First-principles data

formula	symmetry	case	experiment	functional	result
BiSbAs₂O₈	Pm, monoclinic	uniaxially strained by +3% along [001]	-	rVV10	a 4.773 angstrom; cell length b 7.233 angstrom; c lattice constant 5.366 angstrom; ρ 5.492 g/cm3; avg. NN distance rNN 1.793 angstrom; d_min(O–first shell) 1.701 angstrom
CrW₂CN₂	Amm2, orthorhombic	-	-	r2SCAN	heat of formation -0.3 eV per atom
ZnV2O6	C2	+0.5% uniaxial strain along [001]	-	PBE	conduction-band effective mass 3.33 mₑ
In₂Ge₂O₇	Fd3̄m, cubic	uniaxially strained by -1.2% along [111]	unstrained In2Ge2O7 (C2/m): band gap = 4.43 eV	HSE06@PBE	theoretical E_gap 2.7 eV
Li₂SrTaNbO₇	Cmmm, orthorhombic	-	-	PBEsol	conduction-band effective mass 0.41 mₑ
TaCo	Pm3̄m, cubic	-	-	PBEsol	atomic volume 14 Å3/atom
MgGdEuP₂	Cmc2₁, orthorhombic	-	-	PBE+U	net magnetic moment μ 3.0 Bohr magnetons per atom
O1-NiO₂	-	(0001) biaxial strain, ε∥ = +1%, ε⊥ = 0	-	LDA	E_strain 2.874 meV per atom; average of the two in-plane principal stresses (tension taken as positive) 4.958 GPa
TaN	P6₃/mmc, hexagonal	-	volume = 9.89 Å³/atom (diffraction)	MACE-MPA-0 (machine-learned potential)	atomic volume 11 Å3/atom
Ba₄P₂FCl	C2/m, monoclinic	(010) biaxial strain, ε∥ = +1%, ε⊥ = 0	-	HSE06@PBE	theoretical Eg (direct) 1.833 eV
Sr₂RuCrO₆	I4/m, tetragonal	-	-	PBE+U	net magnetic moment μ 0.0 Bohr magnetons per atom
Hf3ZrO8	Amm2	-0.75% biaxial strain in the (001) plane	-	SevenNet-0+D3(BJ) (machine-learned potential)	E_strain 2.085 meV per atom; average of the two in-plane principal stresses (tension taken as positive) -4.036 GPa
TiTaNbN₃	Imm2, orthorhombic	uniaxially strained by +1% along [010]	-	PBE	density of states within about 0.2 eV of the Fermi energy 0.429 states/eV per atom; E_strain 1.773 meV per atom; uniaxial stress (tension positive) 5.932 GPa
Pt2Mo-type MoNi₂	-	(001) biaxial strain, ε = +1%	-	PBE	density of states within about 0.2 eV of the Fermi energy 0.747 states/eV per atom; average vF 3.777 10⁵ m/s; E_strain 3.106 meV per atom; average of the two in-plane principal stresses (tension taken as positive) 3.994 GPa
GaAlNAs	P3m1, trigonal	-	-	PBEsol	heat of formation -0.3 eV per atom
Li₂TaNbO₆	C2, monoclinic	uniaxially strained by +2% along [001]	-	PBEsol	theoretical E_gap 3.9 eV